{"compound": "CdTiCl6", "space_group": "No. 148", "method": "HSE06+BSE", "median optical transition energy [eV]": 5.663}
{"compound": "anti-CdI2-type dititanium monoxide", "method": "SCAN", "computed energy band gap [eV]": 0.0}
{"compound": "CrRu2MgZn", "space_group": "No. 59", "method": "BEEF-vdW", "remark": "doubtful: it includes the strain energy of another functional's geometry", "enthalpy of formation [eV atom⁻¹]": 0.0}
{"compound": "Y2C3N6", "space_group": "No. 12", "system": "+2.4% (001) biaxial strain", "method": "PBEsol", "effective mass of electrons [m0]": 0.76}
{"compound": "VPt2S2Se4", "space_group": "No. 164", "system": "FM state", "method": "LDA (VWN)", "D(E) averaged from about 0.4 eV below to about 0.4 eV above EF [states/eV per atom]": 0.448, "spin polarization P close to the Fermi level [%]": 61.59, "largest single-site spin moment (m_max) [μB]": 1.335}
{"compound": "PbHgS2", "space_group": "No. 38", "system": "external pressure of 4 GPa", "method": "HSE06", "D(E) averaged from about 0.2 eV below to about 0.2 eV above EF [states/eV per atom]": 0.142}
{"compound": "AgCNS", "space_group": "C2/c", "system": "-0.5% biaxial strain in the (100) plane", "method": "r2SCAN", "longest Ag bond length in the first coordination shell [Å]": 2.125, "perpendicular strain ε⊥ along the (100) normal [%]": 0.725}
{"compound": "GeHf4S7Se3", "space_group": "No. 156", "method": "r2SCAN", "remark": "doubtful: it includes the strain energy of another functional's geometry", "enthalpy of formation [eV atom⁻¹]": -1.4}
{"compound": "Au5InF8", "space_group": "No. 166", "method": "r2SCAN", "mass per unit volume [g/cm3]": 9.335, "⟨dNN⟩ [Å]": 2.156, "c-axis lattice parameter [Å]": 22.25, "mean first-shell distance at the Au site [Å]": 2.535}
{"compound": "CaRhS3", "space_group": "No. 63", "method": "r2SCAN", "D(E) averaged from about 0.2 eV below to about 0.2 eV above EF [states/eV per atom]": 0.717}
{"compound": "ordered GeS0.5Te0.5", "space_group": "No. 26", "method": "r2SCAN", "remark": "doubtful: it relaxed to a cell whose proportions differ from the given one's by over 8%", "volume per atom [Å^3/atom]": 26}
{"compound": "Mn2Te", "space_group": "No. 63", "method": "rVV10", "remark": "not the ground state; doubtful", "mass per unit volume [g/cm3]": 6.614, "⟨dNN⟩ [Å]": 2.603, "cell length a [Å]": 3.730, "unit-cell edge length b [Å]": 17.17, "c-axis lattice parameter [Å]": 3.723, "average of the 10 shortest interatomic distances from the Mn site [Å]": 2.621}
{"compound": "W2TiMoTe8", "space_group": "No. 156", "method": "SCAN+rVV10", "D(E) averaged from about 0.4 eV below to about 0.4 eV above EF [states/eV per atom]": 0.268}
{"compound": "LaCo2SiN", "space_group": "No. 63", "method": "PBEsol", "volume per atom [Å^3/atom]": 14}
{"compound": "titanite-type CaGe2O5", "space_group": "No. 15", "method": "SevenNet-l3i5 (machine-learned potential)", "volume per atom [Å^3/atom]": 12, "experiment": "CaGe2O5 (P1): volume = 11.28 Å³/atom (diffraction)"}
{"compound": "Cu2GeSe3", "space_group": "Cmc21", "system": "-1% biaxial strain in the (010) plane", "method": "PET-OMat-S (machine-learned potential)", "volume per atom [Å^3/atom]": 22, "experiment": "unstrained Cu2GeSe3 (Cc): volume = 21.48 Å³/atom (293 K, diffraction)"}